{"compound": "SnGeSi2O8", "space_group": "Imm2", "system": "+0.5% uniaxial strain along [010]", "method": "r2SCAN", "volume [Å³ per atom]": 9}
{"compound": "MgSnZn2O4", "space_group": "#111", "system": "uniaxial [001] strain of -0.8%", "method": "PBEsol", "volume [Å³ per atom]": 13}
{"compound": "Mo6PbSe4S4", "space_group": "P-1", "system": "+1% biaxial strain in the (001) plane", "method": "PET-OMat-S (machine-learned potential)", "volume [Å³ per atom]": 21}
{"compound": "Sn2S3Se", "space_group": "Pmc21", "system": "-2% uniaxial strain along [010]", "method": "PBE+D3(BJ)", "volume [Å³ per atom]": 23}
{"compound": "Pb6Sn2Se7Te", "space_group": "#6", "method": "LDA", "volume [Å³ per atom]": 27}
{"compound": "Cd2ZnS2Se", "space_group": "#119", "system": "under biaxial strain of +1% in the (001) plane", "method": "PET-OMat-S (machine-learned potential)", "volume [Å³ per atom]": 25}
{"compound": "ZrTa2NbN4", "space_group": "Cmmm", "system": "at 4.5 GPa", "method": "SevenNet-l3i5 (machine-learned potential)", "volume [Å³ per atom]": 11}
{"compound": "Ga2NAs", "space_group": "#156", "system": "uniaxial [11-20] strain of +1%", "method": "PBE", "volume [Å³ per atom]": 17}
{"compound": "CoB (cobalt monoboride)", "space_group": "#62", "system": "uniaxial [010] strain of -2.4%", "method": "PET-OMat-S (machine-learned potential)", "volume [Å³ per atom]": 8, "lab value": "unstrained CoB (Pnma): volume = 7.86 Å³/atom (diffraction)"}
{"compound": "NaAuSe", "space_group": "P4/nmm", "method": "PBEsol", "volume [Å³ per atom]": 21}
{"compound": "HfPtS4", "space_group": "#10", "method": "optB88-vdW", "volume [Å³ per atom]": 21}
{"compound": "ordered In1.5Ga0.5O3", "space_group": "#146", "system": "under biaxial strain of -1% in the (0001) plane", "method": "r2SCAN", "volume [Å³ per atom]": 12}
{"compound": "TiSi (titanium monosilicide)", "space_group": "#65", "system": "uniaxial [100] strain of -2%", "method": "PBE", "volume [Å³ per atom]": 15}
{"compound": "MgSiSb2", "space_group": "#156", "method": "r2SCAN+D3(BJ)", "volume [Å³ per atom]": 30}
{"compound": "HfZrTi2Si4", "space_group": "#47", "system": "at p = 6 GPa", "method": "PET-OMAD-S (machine-learned potential)", "volume [Å³ per atom]": 15}
{"compound": "InN (indium nitride)", "method": "MS2", "volume [Å³ per atom]": 16, "lab value": "volume = 15.39 Å³/atom (diffraction)"}
{"compound": "Mn2SnS4", "space_group": "Cmmm", "system": "-2.4% biaxial strain in the (001) plane", "method": "PBEsol", "volume [Å³ per atom]": 18}
{"compound": "ordered GeS0.5Se0.5", "space_group": "#166", "method": "PBEsol", "volume [Å³ per atom]": 20}
{"compound": "TiNbO4", "space_group": "#115", "method": "PET-OMat-S (machine-learned potential)", "volume [Å³ per atom]": 11}
{"compound": "InGaAlN3", "space_group": "#156", "method": "PBEsol", "volume [Å³ per atom]": 12}
{"compound": "SnC3", "space_group": "P-4m2", "system": "-1.6% uniaxial strain along [001]", "method": "PET-OMAD-S+D3(BJ) (machine-learned potential)", "volume [Å³ per atom]": 10}
{"compound": "cubic perovskite potassium bismuthate", "space_group": "#221", "method": "PBEsol", "volume [Å³ per atom]": 15}
{"compound": "Ag2Ni3Sn2", "space_group": "#12", "system": "under biaxial strain of -3.6% in the (001) plane", "method": "MACE-MPA-0 (machine-learned potential)", "volume [Å³ per atom]": 17}
{"compound": "delta′-niobium nitride", "space_group": "#194", "method": "PBEsol", "volume [Å³ per atom]": 10, "lab value": "volume = 10.55 Å³/atom (diffraction)"}
{"compound": "Ge2HfSnO6", "space_group": "#87", "method": "PBEsol", "volume [Å³ per atom]": 13}
{"compound": "BeTe", "space_group": "F-43m", "method": "GFN1-xTB (tight binding)", "volume [Å³ per atom]": 21}
{"compound": "HfZr2GeO8", "space_group": "#25", "method": "SevenNet-0+D3(BJ) (machine-learned potential)", "volume [Å³ per atom]": 11}
{"compound": "TaVC2", "space_group": "#166", "method": "PBE", "volume [Å³ per atom]": 10}
{"compound": "RbSr3AsSe2", "space_group": "P4/mmm", "system": "-3% biaxial strain in the (001) plane", "method": "PET-OMat-S (machine-learned potential)", "volume [Å³ per atom]": 36}
{"compound": "SnMgSTe", "space_group": "R3m", "system": "-1.5% biaxial strain in the (0001) plane", "method": "r2SCAN+rVV10", "volume [Å³ per atom]": 25}
{"compound": "Rb3NbO8", "space_group": "#121", "method": "PBEsol", "volume [Å³ per atom]": 16}
{"compound": "2H-CuInO2", "space_group": "P63/mmc", "system": "+1.6% biaxial strain in the (11-20) plane", "method": "PBE", "volume [Å³ per atom]": 15, "lab value": "unstrained CuInO2 (R-3m): volume = 13.60 Å³/atom (diffraction)"}